| formula | symmetry | system | theory | remark | result | measured |
|---|---|---|---|---|---|---|
| HP3-SiS2 | - | - | r2SCAN | - | calculated largest energy gap near the Fermi level 3.546 eV; calculated electronic gap between occupied and empty levels 3.546 eV | - |
| alamosite (PbSiO3) | - | point defect O(i)^{0}, calculated in a cell of 60 atoms | r2SCAN | - | calculated largest energy gap near the Fermi level 3.452 eV; calculated electronic gap between occupied and empty levels 3.452 eV | - |
| La2Zr2O7 pyrochlore | - | point defect Si(O) (next to 4 La), substituted fraction x = 1/28 | v2-sregTM | - | calculated largest energy gap near the Fermi level 2.246 eV; calculated electronic gap between occupied and empty levels 1.440 eV | - |
| rutile NiF2 | - | point defect Cu(Ni), substituted fraction x = 1/8 | HSE06 | doubtful | calculated largest energy gap near the Fermi level 3.892 eV | undoped NiF2 (P42/mnm): band gap = 9.0 eV |
| ZnAl2Te4 | I-4 | Cd substituting for Zn, 1 in 5 | HSE06 | - | calculated largest energy gap near the Fermi level 2.572 eV; calculated electronic gap between occupied and empty levels 2.572 eV | - |
| Mg2CdHg4Te7 | Cm | point defect V(Hg)^{0} (site 1 of 4), calculated in a cell of 42 atoms | HSE06 | doubtful | calculated largest energy gap near the Fermi level 0.691 eV | - |
| ordered AlP0.25As0.75 | Pm | point defect V(Al)^{0} (site 3 of 4), calculated in a cell of 32 atoms | HSE06 | - | calculated largest energy gap near the Fermi level 1.352 eV; calculated electronic gap between occupied and empty levels 0.498 eV; net spin magnetic moment per cell 3 Bohr magnetons; largest local spin magnetic moment μ_spin 0.297 Bohr magnetons | - |
| ordered Ge0.25Si0.75 | P3m1 | - | AM05 | - | calculated largest energy gap near the Fermi level 0.294 eV; calculated electronic gap between occupied and empty levels 0.294 eV | - |
| lanarkite-type Pb2MoO5 | - | point defect W(Mo), W doping level: 16.7% | LC-ωPBE | doubtful: the cell isn't fully relaxed | calculated largest energy gap near the Fermi level 8.922 eV; calculated electronic gap between occupied and empty levels 8.922 eV | undoped Pb2MoO5 (C2/m): band gap = 4.25 eV (single crystal, optical absorption edge) |
| Zn6S4SeTe | Cm | neutral S vacancy (site 2 of 4), 36-atom cell | DD-RSH-CAM | - | calculated largest energy gap near the Fermi level 2.700 eV; calculated electronic gap between occupied and empty levels 2.700 eV | - |
| Pb8S5SeTe2 | P2/m | - | HSE06 | - | calculated largest energy gap near the Fermi level 0.637 eV; calculated electronic gap between occupied and empty levels 0.637 eV | - |
| HfSnGe2O8 | C2/m | point defect V(O)^{0} (next to 2 Ge and 1 Sn), calculated in a cell of 36 atoms | HSE06 | - | calculated largest energy gap near the Fermi level 3.190 eV; calculated electronic gap between occupied and empty levels 3.190 eV | - |
| ordered Sn0.4Ge0.6S0.2Te0.8 | Cm | point defect Ga(Ge) (6-fold site), substituted fraction x = 1/9 | r2SCAN | - | calculated largest energy gap near the Fermi level 0.452 eV; calculated electronic gap between occupied and empty levels 0.000 eV | - |
| Cs2Tl3Br5 | C2/m | - | r²SCAN+D3(BJ) | - | calculated largest energy gap near the Fermi level 3.285 eV; calculated electronic gap between occupied and empty levels 3.285 eV | - |
| Mg3CdZn2Te6 | P1 | point defect Sb(Te) (site 5 of 6), substituted fraction x = 1/24 | r²SCAN+D4 | - | calculated largest energy gap near the Fermi level 1.227 eV; calculated electronic gap between occupied and empty levels 0.321 eV | - |
| In4P3Sb | P1 | neutral Sb-on-P antisite (site 1 of 3), 32-atom cell | evGW0@r²SCAN | - | calculated largest energy gap near the Fermi level 0.439 eV; calculated electronic gap between occupied and empty levels 0.439 eV | - |
| α-GeTe | R3m | - | HSE12 | - | calculated largest energy gap near the Fermi level 1.036 eV; calculated electronic gap between occupied and empty levels 1.036 eV | optical gap = 0.8 eV (crystalline, approximate absorption edge, probably Burstein-shifted above the true gap) |
| Ca2BN2F | Pnma | point defect Ni(B), substituted fraction x = 1/8 | HSE06 | - | calculated largest energy gap near the Fermi level 1.482 eV; calculated electronic gap between occupied and empty levels 1.482 eV; net spin magnetic moment per cell 1 Bohr magnetons; largest local spin magnetic moment μ_spin 0.927 Bohr magnetons | - |
| GeS2 | Fdd2 | point defect B(Ge) (site 1 of 2), substituted fraction x = 1/12 | HSE06 | - | calculated largest energy gap near the Fermi level 1.720 eV; calculated electronic gap between occupied and empty levels 1.631 eV; net spin magnetic moment per cell 1 Bohr magnetons; largest local spin magnetic moment μ_spin 0.273 Bohr magnetons | undoped GeS2 (phase not stated): band gap = 3.4 eV |
| 1T-SnSe2 | P-3m1 | Lu substituting for Sn, 1 in 9 | HSE06+D3(BJ) | - | calculated largest energy gap near the Fermi level 0.970 eV; calculated electronic gap between occupied and empty levels 0.000 eV | SnSe2 (P-3m1): band gap = 1.0 eV (n-type) |
| Li2TlAlSe4 | I-4 | neutral Li vacancy (site 1 of 2), 32-atom cell | HSE06 | - | calculated largest energy gap near the Fermi level 1.862 eV; calculated electronic gap between occupied and empty levels 0.000 eV; net spin magnetic moment per cell 1 Bohr magnetons; largest local spin magnetic moment μ_spin 0.157 Bohr magnetons | - |
| stannite Cu2HgSnS4 | - | - | PBEsol0 | - | calculated largest energy gap near the Fermi level 1.236 eV; calculated electronic gap between occupied and empty levels 1.236 eV | optical gap = 0.9 eV (at an unstated temperature) |
| Zn3S2Te | P6_3mc | - | PBEsol | - | calculated largest energy gap near the Fermi level 0.234 eV; calculated electronic gap between occupied and empty levels 0.234 eV | - |
| InGa7P8 | R3m | S substituting for P (site 3 of 8), 1 in 24 | r2SCAN | - | calculated largest energy gap near the Fermi level 1.291 eV; calculated electronic gap between occupied and empty levels 0.000 eV | - |
| InAlI4 | P21/m | neutral I vacancy (site 4 of 6), 24-atom cell | HSE06 | - | calculated largest energy gap near the Fermi level 1.705 eV; calculated electronic gap between occupied and empty levels 1.705 eV; net spin magnetic moment per cell 1 Bohr magnetons; largest local spin magnetic moment μ_spin 0.299 Bohr magnetons | - |
| AsS | P212121 | - | HSE06+D3(BJ) | - | calculated largest energy gap near the Fermi level 2.288 eV; calculated electronic gap between occupied and empty levels 2.288 eV | AsS (α-realgar, P21/c): band gap = 2.4 eV |
| ordered InSe0.75S0.25 | - | point defect V(In)^{0} (site 3 of 8) in a sheet, calculated in a cell of 32 atoms | HSE06 | doubtful: a missing or small moment may come from starting with too little spin, or none | calculated largest energy gap near the Fermi level 1.197 eV; net spin magnetic moment per cell 0.000 Bohr magnetons; largest local spin magnetic moment μ_spin 0.000 Bohr magnetons | - |
| AgAlO2 | P63/mmc | B substituting for Al, 1 in 8 | DSH | - | calculated largest energy gap near the Fermi level 3.150 eV; calculated electronic gap between occupied and empty levels 3.150 eV | undoped AgAlO2 (β, cristobalite type): band gap = 2.95 eV |
| ordered Mg0.2Cd0.4Zn0.4O | Cm | point defect Fe(Zn) (site 2 of 2), substituted fraction x = 1/6 | DD-r²SCANH | doubtful: the moment doesn't fit the electron count, so bands are partly filled on this k-mesh | calculated largest energy gap near the Fermi level 1.859 eV; calculated electronic gap between occupied and empty levels 0.000 eV; net spin magnetic moment per cell 4.5 Bohr magnetons; largest local spin magnetic moment μ_spin 4.003 Bohr magnetons | - |
| layered hexagonal MgMoN2 | - | point defect Ge(Mo), Ge doping level: 5.56% | HSE06 | - | calculated largest energy gap near the Fermi level 1.111 eV; calculated electronic gap between occupied and empty levels 0.138 eV | - |
| ordered Cd0.6Zn0.4Te | I-4m2 | - | HSE06 | - | calculated largest energy gap near the Fermi level 1.685 eV; calculated electronic gap between occupied and empty levels 1.685 eV | Cd0.6Zn0.4Te (alloy, F-43m): band gap = 1.84 eV (film, 4.5 K, exciton photoluminescence plus binding energy) |
| CsZn4P3 | P4/mmm | point defect Cd(Zn), substituted fraction x = 1/16 | GW (G₀W₀@HSE06) | - | calculated largest energy gap near the Fermi level 1.157 eV; calculated electronic gap between occupied and empty levels 1.157 eV | - |